How well do first-principles methods describe C18H20CuN2O4 (P-1)?

Volume. Calculations give 8.63 Å³/atom with r2SCAN+rVV10. In the lab it is 9.09 Å³/atom (150 K, diffraction).